Al2AsSb in No. 156 was studied in HSE, where its volume equals 26.0 Å3/atom. Na4CuNCl2 in No. 71 was studied in PET-OMat-S (machine-learned potential), where its volume equals 22.4 Å3/atom. Within r2SCAN+rVV10, ZrTiSi in P-62m is found to have a volume of 17.5 Å3/atom. the mercury tin selenide HgSnSe in No. 156 was studied in optPBE-vdW, where its volume equals 31.5 Å3/atom. CdTl4Sb4S in R3m was studied in HSE, where its volume equals 34.9 Å3/atom. Within r2SCAN+rVV10, CoPd5 intermetallic in No. 189 is found to have a volume of 14.3 Å3/atom. the cadmium mercury selenide Cd3HgSe4 in No. 160 was studied in DFT-LDA, where its volume equals 27.5 Å3/atom. Mg3Zr2TiPd6 in Immm was studied in GGA-PBEsol, where its volume equals 16.4 Å3/atom. Within DFT-LDA, the titanium manganese rhodium germanide TiMnRhGe in No. 216 (+0.8% biaxial strain parallel to (001)) is found to have a volume of 12.7 Å3/atom. Within r²SCAN, the lanthanum indium copper silicide La2InCuSi2 in No. 187 is found to have a volume of 23.7 Å3/atom. WTaMo4 in Cmmm was studied in GGA-PBEsol, where its volume equals 15.7 Å3/atom. Within DFT-LDA, the yttrium silicide YSi2 in No. 191 is found to have a volume of 18.1 Å3/atom. In the lab, YSi2 (P6/mmm) shows a volume of 17.71 Å³/atom (diffraction). the mercury zinc selenide HgZnSe2 in No. 115 (at 3 GPa) was studied in PET-MAD-S 1.6+D3(BJ) (machine-learned potential), where its volume equals 24.4 Å3/atom. Al3GaP2As2 in No. 38 was studied in r2SCAN-L, where its volume equals 21.5 Å3/atom. the manganese boride Mn2B in No. 140 was studied in PET-OMat-S (machine-learned potential), where its volume equals 8.8 Å3/atom. Experimentally, Mn2B (I4/mcm) has a volume of 9.29 Å³/atom (diffraction). Within MS0, NbP2 in Immm is found to have a volume of 16.2 Å3/atom.